Calculations on Ca2Zn4B4ON in Cmmm, No. 65 with PBEsol yield a θD from elastic constants of 575.0 K.

With HSE06, we obtain for Cd2SeTe in I-42d (at 1.5 GPa) a computed band gap of 1.50 eV.

Calculations on Ba2PSbO6 in Fm-3m with PBEsol (remark: without LO-TO splitting) yield a highest Γ-point phonon frequency of 691 cm⁻¹.

Calculations on MoO3 in P63 (-2.4% biaxial strain in the (10-10) plane) with r2SCAN yield a strain energy Es of 8.642 meV atom⁻¹ and an average in-plane normal stress (+ tensile, − compressive) of -4.867 GPa.

With HSE06, we obtain for Au4O3 in I41/amd an average volume per atom of 16.5 Å^3/atom.

With r2SCAN, we obtain for KAlSi in P-6m2, No. 187 (remark: doubtful: two programs disagree under PBEsol) a directionally averaged lattice thermal conductivity κL at 300 K of 9.531 W/m-K, a lattice thermal conductivity κ⊥ (normal to c) at 300 K of 12.88 W/m-K, a phonon thermal conductivity along the c-axis at 300 K of 2.832 W/m-K and an isotopically pure lattice thermal conductivity κ_pure at 300 K, averaged over x, y and z of 9.708 W/m-K.

Calculations on MgZn2As2 in P-3m1, No. 164 with SevenNet-l3i5 (machine-learned potential) yield a ΔHf of -0.33 eV/atom.

With HSE06+D3(BJ), we obtain for PdO2 in P63mc a computed band gap of 2.54 eV.

With PET-OMAD-S+D3(BJ) (machine-learned potential), we obtain for Mo3S3Se2Te in P3m1, No. 156 a ΔHf of -0.80 eV/atom.

Calculations on Sn3S4Se2 in Cm, No. 8 with r2SCAN+D3(BJ) yield an average distance from Sn to its 6 nearest neighbors of 2.617 Å.

Calculations on InGa3SbAs3 in Amm2, No. 38 (at 1 GPa) with PBEsol yield a frequency of the lowest Γ-point optical mode (negative values denote imaginary frequencies) of 42.68 cm⁻¹.

Calculations on SeO3 in Pnna, No. 52 with MACE-MPA-0 (machine-learned potential) yield an average volume per atom of 11.6 Å^3/atom. Experimentally, SeO3 (P-421c) has a volume of 15.32 Å³/atom (diffraction).